crystal & space group & system & theory & remark & result & experiment \\
\hline
HfZr2N4 & Pnma & carriers: holes & HSE06 with spin-orbit coupling where it matters, at 300 K & - & hole density-of-states effective mass (HSE06) 0.79 m_0 & - \\
Pt2Ir & P-3m1 & neon in an interstitial position (Ne_i) & r2SCAN & - & effective volume of one added neon atom 23.7 Å³; Ne-induced change in net cell magnetic moment (one atom added) 0.00 Bohr magnetons & - \\
Zr7BiSr8O24 & P-1 & (02-3)-oriented surface & r2SCAN & perhaps lowered by a distortion & surface formation energy 1.13 J/m2 & - \\
BiSb2Se4 & Cmcm & - & r2SCAN+rVV10 & - & magnetization M 0.00 Bohr magnetons per atom & - \\
ZrY2N3 & P-3m1 & neutral vacancy on the nitrogen sublattice (V_N), nitrogen chemical potential at its upper limit & r2SCAN & - & E_f 4.28 eV & - \\
WInO4 & Cmmm & - & r2SCAN+U (on a learned potential's structures, which DFT didn't relax again where its forces were small, with any size correction from that potential's own relaxations) & - & E_m (H_i, 3D) 1.26 eV & - \\
Co2Ta9S6 & P-62m & - & r2SCAN & - & magnetization M 0.00 Bohr magnetons per atom & - \\
TaFeSr2O6 & C2/m & - & HSE06 & - & theoretical bandgap energy 3.64 eV & TaFeSr2O6 (alloy, Pnma): band gap 2.08 eV (nanostructure, diffuse reflectance) \\
antiperovskite AlLa3N & - & - & r2SCAN & - & mean atomic volume 26.5 A^3/atom & - \\
scheelite-type CaMoO4 & I41/a & - & HSE06 & - & electron Fermi-surface complexity factor calculated with the HSE06 hybrid functional 1; minimum eigenvalue of the electron effective mass tensor at the HSE06 level 2.12 m_0; maximum eigenvalue of the electron effective mass tensor at the HSE06 level 4.71 m_0; HSE06 minimum direct CB1–CB2 splitting near the CBM 0.27 eV; assured n-type complexity factor calculated with the HSE06 hybrid functional 1; assured DOS mass m_d* for electrons from HSE06 2.65 m_0 & - \\
tetragonal Fe3B & I-4 & - & r2SCAN & - & shear modulus μ 95 GPa; elastic modulus (E) 246 GPa & Fe3B (amorphous): Young's modulus 178 GPa \\
hexagonal WC & P-6m2 & isolated Cl impurity & r2SCAN & - & solution energy of Cl on the C site 2.87 eV; ΔH_sol(Cl on C site) at saturation 4.26 eV; ΔV per Cl-for-C substitution 7.4 Å³ & - \\
BiSb3Te6 & R-3m & (0001) surface & r2SCAN+rVV10 & - & ionization potential 5.27 eV & - \\
Hf3Cu2Tl2Se8 & C2/m & - & a search for surface states (r2SCAN) & a narrow gap among heavy atoms, without spin-orbit coupling & theoretical energy depth to which empty surface states extend into the bandgap 0.00 eV; theoretical energy by which filled surface states extend into the bandgap 0.00 eV; theoretical part of the energy gap E_g taken up by surface states 0.00 eV & - \\
MgAg2GeO4 & I-4 & copper in an interstitial position (Cu_i) & r2SCAN, against HSE06's band edges & - & ionisation energy of the defect's deepest level with respect to the closer band edge 0.61 eV & - \\
Ni5Ge2 & P63cm & boron in an interstitial position (B_i) & r2SCAN & with the framework broken & E_b of one added B atom -0.42 eV & - \\
TiHf2O6 & P42/mnm & - & r2SCAN & - & self-trapped hole level depth 1.37 eV; E_ST(h⁺) 0.31 eV & - \\
ScFeLi2Si4O12 & C2 & - & r2SCAN+U (on a learned potential's structures, which DFT didn't relax again where its forces were small, with any size correction from that potential's own relaxations) & - & interstitial Cu migration barrier along the lowest-energy path 0.701 eV & - \\
CaV2O6 & C2/m & - & the study of doping limits (r2SCAN, against HSE06's band edges) & - & n-type doping limit below the conduction band minimum 0.44 eV; p-type Fermi-level pinning energy above the valence-band maximum 1.96 eV; lower of the n-type and p-type doping limits 0.44 eV & - \\
MgPt7S8O32 & P-1 & - & r2SCAN & - & magnetization M 0.00 Bohr magnetons per atom & - \\
Tl2AcSr & Fm-3m & - & r2SCAN & - & bulk modulus B 38 GPa & - \\
Sn3Pd5Ba & Cmcm & (001)-oriented surface & the study of adsorption in HSE06+D4 (starting from r2SCAN's structures) & - & HSE06+D4 adsorption energy of hydrogen -0.63 eV; HSE06-D4 adsorption energy of CO -1.53 eV; difference in adsorption energies (H minus CO) at the HSE06-D4 level 0.90 eV & - \\
Ta4Co3Se12 & P-1 & - & r2SCAN+rVV10 & - & barrier height for layer gliding 3.47 meV Å⁻²; sliding energy barrier (higher value if there are two interlayer gaps) 3.47 meV Å⁻² & - \\
Zr6Sb2N & C2/m & (100)-oriented surface & r2SCAN & - & surface formation energy 1.59 J/m2 & - \\